formula & space group & system & method & remark & result & expt. \\
\hline
PdPt14W & P4/mmm & neutral palladium on the platinum site (site 3 of 5), 32-atom cell, from the pure elements & optB86b-vdW & doubtful: it includes the strain energy of another functional's geometry & energy of formation -0.03 eV & - \\
AlPd3 & I4/mcm & substitutional tin on the aluminum site, 1 in 8 & TM & - & N(E) within ~0.4 eV of EF 0.562 states/eV per atom & - \\
CuSb3Ti5 & P63/mcm & substitutional niobium on the titanium site (8-fold site), 1 in 20 & r2SCAN & - & a 8.149 Å; c lattice constant 5.484 Å; mean distance between the dopant and its 8 nearest neighbours 2.869 Å; volumetric strain based on volume per atom 0.231 % & - \\
O8V2Zn3 & Cmce & - & HSE12 & - & calculated widest DOS gap near the Fermi level EF 5.074 eV; calculated energy gap between occupied and unoccupied states 5.074 eV & band gap = 2.96 eV (powder, UV-vis absorption edge with integrating sphere) \\
BiCaO3 & P21/c & - & HSE06 & - & calculated bandgap energy 1.75 eV & - \\
Re2SeTe3 & P-1 & - & SevenNet-0+D3(BJ) (machine-learned potential) & - & ΔHf -0.21 eV per atom & - \\
Fe3Ir & R-3m & (0001) slab, 3.4 Å film & PBEsol & - & calculated bandgap energy 0.00 eV & - \\
Cl6K2NaSb & R3 & substitutional strontium on the potassium site (site 2 of 2), 1 in 8 & r2SCAN+D3(BJ)-ATM & doubtful: a missing or small moment may come from starting with too little spin, or none & energy of substitution -0.05 eV & - \\